First-principles data

Within DFT (PBEsol), Al (Fm-3m) (+1% uniaxial strain along [111]) is found to have a calculated Eg of 0.00 eV. As measured, unstrained Al (Fm-3m) has a band gap of 0 eV (a metal, no gap).

Within optB88-vdW, Li2NbBiO6 (R3) (biaxially strained by +3% in the (0001) plane) is found to have a calculated Eg of 0.97 eV.

Within GW (G0W0@PBE), cubic perovskite KMgF3 (Pm-3m) (-1% biaxial strain in the (110) plane) is found to have a calculated Eg of 11.19 eV.

A freestanding sheet of MoTe2 was studied in DFT (r2SCAN), where its calculated Eg equals 1.12 eV.

A freestanding sheet of V2Se3Te was studied in hybrid DFT (HSE06) (remark: doubtful: the run may have ended in a false, metastable or unconverged electronic or spin state), where its calculated Eg equals 0.55 eV.

Within PBE+D3(BJ), Mg2ZnCl6 (C2/m) is found to have a calculated Eg of 4.65 eV.

Within DFT (PBE), CdHgTe2 (P3m1) (+2.4% strain applied along the [1-100] axis) is found to have a calculated Eg of 0.00 eV.

Within DFT (r2SCAN), In (P6/mmm) is found to have a calculated Eg of 0.00 eV. Experiment gives In (I4/mmm) a band gap of 0 eV (a metal, no gap).

rhombohedral MoS2 was studied in HSE06@PBE, where its calculated Eg equals 1.26 eV.

Within DFT (PBEsol), Nb5Si3 (P63/mcm) (biaxially strained by -3% in the (11-20) plane) is found to have a calculated Eg of 0.00 eV. Experimentally, unstrained Nb5Si3 (I4/mcm) has a band gap of 0 eV (metallic, no gap).

InBSb2 (R3m) (at 1.5 gigapascals) was studied in DFT (r2SCAN), where its calculated Eg equals 0.00 eV.

In2GaPAs2 (Imm2) (+1.5% biaxial strain in the (100) plane) was studied in DFT (PBE), where its calculated Eg equals 0.00 eV.

Co2Ni2GeSi3 (Pm) (+2.4% biaxial strain in the (001) plane) was studied in DFT (PBEsol), where its calculated Eg equals 0.00 eV.

Within DFT (PBEsol), InGaO3 (R-3) (-2.4% uniaxial strain along [1-100]) is found to have a calculated Eg of 1.45 eV. In experiments on unstrained InGaO3 (β-Ga2O3 type, C2/m), the band gap is 3.3 eV (approximate).

Within AM05, L12 LaSn3 is found to have a calculated Eg of 0.00 eV. When it is measured, the band gap is 0 eV (a metal, no gap).

Within HSE06@PBE, WMo3S4Se4 (Pm) (biaxially strained by -3% in the (001) plane) is found to have a calculated Eg of 1.31 eV.

α-LiAlO2 (R-3m) was studied in GW (G0W0@PBE), where its calculated Eg equals 9.69 eV.

Within PBEsol+U, Cu2GeO4 (I-42m) (lattice parameters set to Cu2SiO4 values) is found to have a calculated Eg of 0.00 eV.

TiPtSe4 (P-3m1) (biaxially strained by +2% in the (0001) plane) was studied in rev-vdW-DF2, where its calculated Eg equals 0.00 eV.

Within DFT (PBE), Ca2AlNbO6 (P4/mmm) is found to have a calculated Eg of 1.16 eV.

Within GW (G0W0@PBE), AgNbO3 (Pm-3m) is found to have a calculated Eg of 2.36 eV. Measurements on AgNbO3 (perovskite) find a band gap of 2.8 eV.

Sr2SnTiO6 (I4/m) was studied in DFT (r2SCAN), where its calculated Eg equals 3.60 eV.

Zn3InAlO6 (R3m) (+1% (0001) biaxial strain, out-of-plane dimension fixed) was studied in DFT-LDA, where its calculated Eg equals 1.38 eV.

TaSi5C5Sn (P3) was studied in DFT (PBEsol), where its calculated Eg equals 0.00 eV.